tetragonal Ta2Ru intermetallic in I4/mmm, (001) face, 9.7 Å slab; HISS+SOC (remark: doubtful: it includes the strain energy of another functional's geometry); γ_surf 4.4 J m-2
Ti2Rh in I4/mmm; rMS-RPBEl; electronic density of states near the Fermi level (within about 0.4 eV) 0.584 states/eV per atom
trigonal sodium silver thallium selenide (NaAg2TlSe2) in P-3m1, (11-20) face, 4.5 Å slab; MS1; EA 2.9 eV
rhombohedral titanium indium nitride (Ti2InN) in R3m, (11-20) face, 9.1 Å slab; vdW-DF3-opt1 (remark: doubtful: it includes the strain energy of another functional's geometry); γ_surf 2.0 J m-2
hexagonal TiNbCN in P-6m2, neutral Nb monovacancy (next to 4 C and 1 N), supercell size: 36 atoms, reference: pure elements; MACE-MPA-0 (machine-learned potential); defect formation enthalpy ΔHf 4.0 eV
Ti9ZnIn2 in P4/mmm; optB88-vdW; electronic density of states near the Fermi level (within about 0.4 eV) 1.299 states/eV per atom
trigonal CaAuAl intermetallic in P31m, neutral Ca monovacancy, 27-atom simulation cell; r2SCAN meta-GGA; electronic density of states near the Fermi level (within about 0.4 eV) 0.478 states/eV per atom
Ru3Co3Ni2Al4 in P2/m, (100) surface, 12.1 Å film; HSE06 hybrid DFT (remark: doubtful: it includes the strain energy of another functional's geometry); γ_surf 2.0 J m-2
tetragonal vanadium tantalum oxide (VTaO4) in I4_1md; r2SCAN meta-GGA; a 6.613 Å; lattice parameter c 6.057 Å
tetragonal barium arsenide (Ba2As) in I4/mmm, P incorporated on the As sublattice, sublattice concentration 1/10; r2SCAN meta-GGA; a 5.021 Å; lattice parameter c 17.98 Å; mean dopant–neighbour distance over the 9 closest atoms 3.506 Å; volumetric strain based on volume per atom -0.557 %
Bi3InTe6 in Cmc21; GGA-PBEsol (remark: doubtful: the gap is so narrow that the bands may be inverted); electron effective mass 0.11 m₀
CoNiCu3Al5 in P4mm, (110) surface, 4.1 Å film; HSEsol; calculated bandgap 0.0 eV
rhombohedral HfScZnAl3 intermetallic in R3m; MS0; calculated bandgap 0.0 eV
tetragonal SrLa2Bi9 intermetallic in P4/mmm, neutral Bi monovacancy (site 3 of 4), supercell size: 24 atoms, reference: pure elements; DFT-LDA (remark: doubtful: it includes the strain energy of another functional's geometry); defect formation enthalpy ΔHf 1.2 eV
orthorhombic PtZn3 intermetallic in Pmmn, Au incorporated on the Pt sublattice, sublattice concentration 1/8; HSE06 hybrid DFT; substitution energy E_sub 1.1 eV
tetragonal TiNiAg intermetallic in I4mm, (110) face, 11.2 Å slab; HSE06 hybrid DFT (remark: doubtful: it includes the strain energy of another functional's geometry); γ_surf 1.7 J m-2
triclinic PtFe5 intermetallic in P-1; r2SCAN meta-GGA; net magnetization 2.4 μB per atom
orthorhombic manganese cobalt silicide (Mn5Co6Si) in Immm, (001) face, 11.9 Å slab; GGA-PBEsol; net magnetization 1.7 μB per atom
Rb2VF4 in I4/mmm, neutral Rb vacancy, 28-atom cell, from the pure elements; r2SCAN+rVV10; defect formation enthalpy ΔHf 2.0 eV
tetragonal BaPb2F5I (100) surface in P4/nmm, 6.0 Å slab; GGA-PBEsol; ⟨dNN⟩ 2.379 Å; distance between the top and bottom atomic planes of the slab 6.319 Å; minimum nearest-neighbour distance 2.148 Å
orthorhombic tantalum niobium gallium nitride (TaNb5Ga2N2) in Amm2; r2SCAN+SOC (remark: doubtful: it includes the strain energy of another functional's geometry); formation enthalpy -0.8 eV atom⁻¹
TiIrAl2, (100) film, about 8 Å thick, with Pt for the outermost Al; r2SCAN meta-GGA; E_vac − EF 4.7 eV
monoclinic Cd3Zn3Se5Te in Cm; PET-MAD-S 1.6+D3(BJ) (machine-learned potential); formation enthalpy -0.7 eV atom⁻¹
monoclinic francium zinc telluride (Fr2ZnTe2) in C2/c, I incorporated on the Te sublattice, sublattice concentration 1/12; GGA-PBEsol; calculated largest energy gap near the Fermi level 1.645 eV; calculated HOMO-LUMO gap 0.000 eV
monoclinic Ge11Si in Pm, As incorporated on the Si sublattice, sublattice concentration 1/4; HSE06 hybrid DFT; calculated largest energy gap near the Fermi level 0.620 eV; calculated HOMO-LUMO gap 0.000 eV
monoclinic indium gallium aluminum nitride (In2Ga3Al3N8) in Cm, neutral N monovacancy (site 4 of 8), supercell size: 32 atoms, reference: pure elements; HSE06 hybrid DFT (remark: doubtful: it includes the strain energy of another functional's geometry); defect formation enthalpy ΔHf 5.7 eV
triclinic strontium lanthanum copper selenide (SrLaCuSe3) in P-1; vdW-DF3-opt2; calculated largest energy gap near the Fermi level 0.660 eV; calculated HOMO-LUMO gap 0.660 eV
cubic zirconium scandium nitride (ZrSc3N4) in Pm-3m, neutral N monovacancy (next to 4 Sc and 2 Zr), 32-atom simulation cell; r2SCAN meta-GGA; average outward movement of the atoms coordinating the defect site 0.077 Å; largest host-atom relaxation distance 0.097 Å
tetragonal triuranium silicide; GGA-PBEsol; mean atomic volume 18 Å3/atom; vs expt.: volume = 19.77 Å³/atom (diffraction)
Y3Pd2Cu in P-3m1; HSE06 hybrid DFT; electronic density of states near the Fermi level (within about 0.4 eV) 0.551 states/eV per atom
tetragonal strontium rhodium indium arsenide (Sr2Rh4InAs3) in P-4m2, neutral Rh monovacancy (site 1 of 3), 30-atom simulation cell; r2SCAN meta-GGA; electronic density of states near the Fermi level (within about 0.4 eV) 0.536 states/eV per atom
orthorhombic Pb7S5SeTe in Imm2, neutral Te-on-Pb antisite defect (site 7 of 7), 28-atom simulation cell; r2SCAN meta-GGA; total spin moment per cell 0.000 μB; largest on-site spin moment 0.000 μB